Simulation summary

When MnCo3Al2 [P-3m1] (+1.5% uniaxial strain along [0001]) is calculated with PBEsol+DMFT, the calculated bandgap energy is 0.00 eV. When FrCsPtH₂ [I4mm, No. 107] is calculated with SCAN+rVV10, the calculated bandgap energy is 1.54 eV. When hexagonal zinc telluride [P6₃mc, No. 186] (-2.4% biaxial strain in the (10-10) plane, other dimensions held) is calculated with DD-r2SCANH, the calculated bandgap energy is 2.50 eV. In the lab, ZnTe (P63mc) shows a band gap of 2.3 eV (nanostructure, micro-photoluminescence of single nanowires at room temperature). When Sr3C [Cmme] (at 2 GPa) is calculated with optB88-vdW, the calculated bandgap energy is 0.00 eV. When TaNbAsO₇F [Amm2, No. 38] is calculated with HSE06, the calculated bandgap energy is 1.46 eV. We ran HSE06 on RhCo₇ [P6̄m2, No. 187] (+2.4% biaxial strain in the (11-20) plane, other dimensions held) and found that its calculated bandgap energy is 0.00 eV. We ran HSE06 on Sn₅ZnSe₃Te₃ [P3m1, No. 156] (on the lattice of Cd5ZnSe3Te3) and found that its calculated bandgap energy is 0.00 eV. When LiCuN [Pmn21] is calculated with LDA, the calculated bandgap energy is 0.00 eV.